With DFT-PBE, we obtain for tetragonal WSi2 in I4/mmm a unit-cell edge length a of 3.231 Å, a length of lattice vector c of 7.878 Å, a density ρ of 9.691 g/cm³, a mean nearest-neighbor separation of 2.616 Å and a separation of the closest pair of atoms of 2.609 Å. Measurements on WSi2 (I4/mmm) find a = 3.22, c = 7.87 Å (body-centered tetragonal, X-ray diffraction) and a density of 9.87 g/cm³ (tetragonal, theoretical density). Calculations on Al3Mg5 in C2, no. 5 with DFT (LDA) yield a unit-cell edge length a of 5.993 Å, a b-axis lattice constant of 8.637 Å, a length of lattice vector c of 6.659 Å and a conventional-cell β of 116.0 degrees. Calculations on ordered InP0.5As0.5 in Pmm2, no. 25 ((100) biaxial strain ε = +1% (a {110} plane of the underlying cubic structure)) with DFT (LDA) yield a unit-cell edge length a of 4.168 Å, a b-axis lattice constant of 4.239 Å and a length of lattice vector c of 5.989 Å. With DFT-PBE, we obtain for the point defect Pd(Co) in CoRh in P-6m2, no. 187 (doped with 12.5% palladium) a unit-cell edge length a of 2.670 Å, a length of lattice vector c of 4.252 Å, an average distance from the dopant site to its 12 nearest neighbors of 2.689 Å and a per-atom volume change ΔV/V0 of 2.022 %. With DFT-PBEsol, we obtain for O2Zr in P42/nmc, no. 137 ((001) biaxial strain, ε∥ = -1.2%) a unit-cell edge length a of 3.544 Å and a length of lattice vector c of 5.204 Å. Measurements on unstrained O2Zr (P42/nmc) find a = 3.599, c = 5.159 Å (powder X-ray diffraction). With DFT-PBE, we obtain for the point defect Al(Si) (site 3 of 3) in O2Si in C2, no. 5 (1 of 8 replaced) a unit-cell edge length a of 7.656 Å, a b-axis lattice constant of 12.32 Å, a length of lattice vector c of 5.043 Å, an average distance from the dopant site to its 4 nearest neighbors of 1.756 Å and a per-atom volume change ΔV/V0 of 3.177 %. With DFT-PBEsol, we obtain for Ti substituting for V in MnVO4 in Cmmm (12.5% Ti) a unit-cell edge length a of 6.295 Å, a b-axis lattice constant of 6.345 Å, a length of lattice vector c of 2.817 Å, an average distance from the dopant site to its 6 nearest neighbors of 1.938 Å and a per-atom volume change ΔV/V0 of 0.564 %. With DFT-PBEsol, we obtain for InAl2P3 in Imm2 a unit-cell edge length a of 3.960 Å, a b-axis lattice constant of 11.87 Å, a length of lattice vector c of 5.602 Å, a density ρ of 3.300 g/cm³, a mean nearest-neighbor separation of 2.391 Å and a separation of the closest pair of atoms of 2.363 Å. With DFT-PBE, we obtain for N3Ti2Zr in Immm, no. 71 a unit-cell edge length a of 3.094 Å, a b-axis lattice constant of 4.392 Å, a length of lattice vector c of 9.292 Å, a density ρ of 6.022 g/cm³, a mean nearest-neighbor separation of 2.142 Å and a separation of the closest pair of atoms of 2.115 Å. Calculations on Al2NP in P3m1, no. 156 with DFT-PBEsol yield a unit-cell edge length a of 3.459 Å and a length of lattice vector c of 5.767 Å. Calculations on Ag3Ga2Li3 in P-6m2, no. 187 with DFT-PBEsol yield a unit-cell edge length a of 5.663 Å and a length of lattice vector c of 4.460 Å. Calculations on the point defect B(Ge) (site 2 of 2) in ordered Sn0.25Ge0.5Si0.25O2 in Imm2, no. 44 (doped with 25% boron) with DFT-PBEsol yield a unit-cell edge length a of 6.223 Å, a b-axis lattice constant of 6.321 Å, a length of lattice vector c of 5.944 Å, an average distance from the dopant site to its 6 nearest neighbors of 1.918 Å and a per-atom volume change ΔV/V0 of 0.280 %.